Calculated properties

1T-SnSSe | r²SCAN+D3(BJ) (remark: doubtful: it includes the strain energy of another functional's geometry) | formation enthalpy: -0.51 eV/atom
beta-yttrium disilicate (110) surface (space group C2/m), 5.4 Å thick layer | PBE | calculated smallest valence-to-conduction band gap at the same k-point: 3.809 eV
ordered Sn0.125Si0.875C (space group Cm), bismuth replacing silicon (site 4 of 7), 14.3% Bi-doped | PBEsol+D3(BJ) (remark: doubtful) | net spin magnetization integrated over the cell: 0.000 Bohr magnetons | largest local spin magnetic moment μ_spin: 0.000 Bohr magnetons
ScSbSeTe2, Hg substituting for Sb in a sheet, 1 in 7 | r²SCAN | unit cell dimension a: 4.113 Å | vertical distance between the top and bottom atoms: 7.170 Å | average bond length at the dopant site (3 nearest neighbors): 2.631 Å | relative variation of the area per atom: -1.598 %
FeC2N2S2 (space group C2/m) | rev-vdW-DF2 | mean atomic volume: 16.1 Å³ per atom [observed: volume = 16.92 Å³/atom (10 K, diffraction)]
TiNbC2 (space group R-3m), (11-20) surface, 9.3 Å film | PBE | vacuum work function: 3.85 eV
CdSn5O6 (space group Pmm2) | r²SCAN+D3(BJ) | formation enthalpy: -1.33 eV/atom
ordered Ge1.5Si1.5N4 (space group R-3m) | PBEsol | mean electronic dielectric constant ε_∞: 5.991
Al3GaP2N2 (space group Cmc2_1) | PBE (remark: doubtful: the gap is so narrow that the bands may be inverted) | hole effective mass (harmonic mean over directions): 0.478 m0
MnPdNiAl (space group P4mm) | PET-OMat-S (machine-learned potential) | formation enthalpy: -0.45 eV/atom
Ti3Hf2C2N3 (space group Cm) | MACE-MPA-0 (machine-learned potential) | Voigt–Reuss–Hill shear modulus: 176.1 GPa | E_Hill: 432.8 GPa | Poisson's ratio (Hill): 0.229
Pt3PdSi2 (space group C222) | PBE | electronic DOS in a window of about ±0.4 eV centered on the Fermi energy: 0.308 states/eV per atom
ZrSiC2 (11-20) surface (space group P3m1), 8.3 Å thick layer | PBEsol | surface energy σ: 1.30 J/m2
polar orthorhombic hafnium oxide (100) surface (space group Pca2_1), 10.6 Å thick layer | LDA | E_vac − E_CBM: 3.32 eV [observed: HfO2 (phase not stated): electron affinity = 2.7 eV]
α-cesium chloride (110) surface, 8.6 Å thick layer | revPBE | E_vac − E_CBM: 0.95 eV
ordered Cd0.5Zn0.5Te (space group R3m) | SevenNet-l3i5+D3(BJ) (machine-learned potential) | mean atomic volume: 31.4 Å³ per atom
NaH2AlCO5 (space group Imma), neutral carbon-site vacancy, simulation box of 40 atoms | HSE06@PBE | calculated largest energy gap near the Fermi level: 5.793 eV | calculated energy separation between the highest filled and lowest empty states: 5.793 eV
bcc iron | PBE | electronic DOS in a window of about ±0.4 eV centered on the Fermi energy: 0.935 states/eV per atom | spin polarization near E_F: 32.11 % | largest local spin magnetic moment μ_spin: 2.236 Bohr magnetons [observed: ordered moment = 2.2 μB (for Fe, neutron scattering)]
RhCo (001) surface (space group C2/m), 3.9 Å thick layer | r²SCAN | electronic DOS in a window of about ±0.2 eV centered on the Fermi energy: 0.961 states/eV per atom | spin polarization near E_F: -43.34 % | largest local spin magnetic moment μ_spin: 2.202 Bohr magnetons
TiTaAl2 (space group P2/m) | r²SCAN | electronic DOS in a window of about ±0.4 eV centered on the Fermi energy: 0.802 states/eV per atom
TiIrSi2, (010) film, about 9 Å thick (on the ordered crystal's own axes), with Ge for the outermost Si | PBEsol | vacuum work function: 4.61 eV
Hf2TiCN2 (space group P3m1) | SevenNet-0 (machine-learned potential) (remark: without LO-TO splitting) | highest-frequency Γ mode without LO–TO splitting: 574 cm^-1
CaNi2Si (10-10) surface (space group P6_3/mmc), 6.8 Å thick layer | LDA | electronic DOS in a window of about ±0.2 eV centered on the Fermi energy: 0.731 states/eV per atom
spinel silicon nitride | PBE | mean atomic volume: 8.4 Å³ per atom [observed: Si3N4 (P63/m): volume = 10.39 Å³/atom (150 K, diffraction)]
Rb4HCl3 (110) surface (space group P4/mmm), 6.5 Å thick layer | PBEsol | E_vac − E_CBM: 0.93 eV
TaNbW2 (space group P2/m), neutral Nb vacancy, 32-atom cell, from the pure elements | PBEsol | defect formation enthalpy ΔH_f: 3.89 eV
BaCu (10-10) surface (space group P6_3/mmc), 7.8 Å thick layer | PET-MAD-S 1.6 (machine-learned potential) | surface energy σ: 0.66 J/m2
MgZnSe2 (space group R3m), (11-20) surface, 6.2 Å film | HSE06@PBE | E_vac − E_CBM: 3.36 eV
FeB-type lanthanum monosilicide, neutral lanthanum-site vacancy, 32-site supercell, μ_Si at the Si-rich limit | r²SCAN+D3(BJ)-ATM | defect formation enthalpy ΔH_f: 1.51 eV
YB2C2 (space group P4/mbm) | PBE | electronic DOS in a window of about ±0.4 eV centered on the Fermi energy: 0.175 states/eV per atom
ordered In0.75Ga0.25S, ultrathin sheet | LDA (remark: doubtful: it includes the strain energy of another functional's geometry) | formation enthalpy: -0.59 eV/atom
cesium hexachlorogermanate (111) surface (space group Fm-3m), 17.7 Å thick layer | r²SCAN (remark: doubtful: it includes the strain energy of another functional's geometry) | surface energy σ: 0.09 J/m2